Calculated properties

Formula & Space group & Case & Method & Remark & Result & experimental value \\
\hline
Si2GeO6 & C222 & at p = 5 GPa & rigid-ion Morse (force field) & - & cell volume per atom 14.4 Å³ per atom & - \\
PdAg3 intermetallic & I4/mmm & ε = +3% along [001], all other strain components zero & DFT (PBE) & - & mean NN distance 2.914 Å; minimum first-shell distance around Ag 2.914 Å; maximum distance from Ag to its first-shell neighbors 2.924 Å & - \\
WMoN & Imma & +1.5% shear strain between [100] and [001] & WC & - & density of states within about 0.2 eV of the Fermi energy 0.501 states/eV per atom & - \\
GeAsSe & - & sheet, uniaxial strain of -1% in the sheet plane, transverse to the shortest primitive vector & DFT (PBE) & - & calculated minimum vertical band gap 1.790 eV & - \\
GdErV2O8 & I-4m2 & - & DFT (PBE) & - & net magnetic moment μ 0.83 Bohr magnetons per atom & - \\
Pb3Hf2TiO9 (lead hafnium titanium oxide) & Pm & - & DFT (PBEsol) & doubtful & electron effective mass m* 0.32 m₀ & - \\
BiTiO3 (bismuth titanium oxide) & R3m & - & DFT (PBEsol) & - & crystal density 8.198 g/cm³; mean NN distance 2.040 Å; unit-cell edge length a 5.569 Å; cell parameter along the c axis 6.897 Å; average distance from the Ti site to its 6 nearest neighbors 1.981 Å & - \\
ordered GeZr0.5Ti0.5O3 & P4/mmm & at p = 4 GPa & DFT (PBEsol) & - & cell volume per atom 12.3 Å³ per atom & - \\
Hf3Nb2Se10 & I4/mmm & - & MACE-MPA-0 (machine-learned potential) & without LO-TO splitting & highest optical phonon frequency at Γ 169 cm⁻¹ & - \\
Ti3GeO8 & P3m1 & (11-20)-plane biaxial strain: +2% & optB88-vdW & - & electron effective mass m* 1.37 m₀ & - \\
Hf3CN2 & P2/m & (100)-plane biaxial strain: +3% & SCAN & - & density of states within about 0.4 eV of the Fermi energy 0.260 states/eV per atom & - \\
Cs2TlBiBr6 (cesium thallium bismuth bromide) & Fm-3m & under biaxial strain of -2.4% in the (001) plane, other dimensions fixed & DFT (PBE) & - & mean NN distance 3.138 Å; minimum first-shell distance around Br 2.842 Å; maximum distance from Br to its first-shell neighbors 3.169 Å & - \\
ordered Ta0.25Nb0.75N & R-3m & at p = 7.5 GPa & r2SCAN meta-GGA & - & unit-cell edge length a 3.099 Å; cell parameter along the c axis 30.25 Å; crystal density 10.21 g/cm³; mean NN distance 2.178 Å; minimum first-shell distance around N 2.161 Å; maximum distance from N to its first-shell neighbors 2.218 Å & - \\
MnS2 & Pa-3 & spins alternating (001) planes & DFT (PBEsol) & - & crystal density 4.893 g/cm³; mean NN distance 2.265 Å & MnS2 (hauerite (pyrite type), Pa-3): density = 3.463 g/cm³ (natural mineral, specific gravity) \\
C15 HfMo2 & - & - & r2SCAN meta-GGA & - & density of states within about 0.2 eV of the Fermi energy 0.485 states/eV per atom & - \\
Sn4Ge3Si5 & Cm & - & PET-OMAD-S (machine-learned potential) & without LO-TO splitting & highest optical phonon frequency at Γ 465 cm⁻¹ & - \\
AuIn intermetallic & P-3m1 & - & MACE-MPA-0 (machine-learned potential) & - & cell volume per atom 24.3 Å³ per atom & - \\
TaNbO5 (tantalum niobium oxide) & P2_1/m & - & r2SCAN meta-GGA & - & cell volume per atom 13.9 Å³ per atom & - \\
SrPbRu2O6 (strontium lead ruthenium oxide) & I-42m & - & DFT-LDA & doubtful: it includes the strain energy of another functional's geometry & formation energy from the elements -1.77 eV atom⁻¹ & - \\
B2 WMo & Pm-3m & - & DFT (PBE) & - & cell volume per atom 15.9 Å³ per atom & - \\
TaNbCN & Amm2 & relaxed from orthorhombic Amm2 & PET-OMAD-S (machine-learned potential) & - & cell volume per atom 10.8 Å³ per atom & - \\
CoSe & P63/mmc & at 3 GPa & PET-OMat-S (machine-learned potential) & - & lowest zone-center optical phonon frequency (negative if imaginary) 94.69 cm⁻¹ & - \\
Sb2SeTe2 & - & sheet, +2.4% biaxial strain in its plane & DFT-LDA & doubtful & VBM depth below vacuum 5.29 eV & - \\
WZ indium(III) phosphide & - & - & Vashishta (force field) & - & cell volume per atom 25.8 Å³ per atom & InP (F-43m): volume = 25.27 Å³/atom (diffraction) \\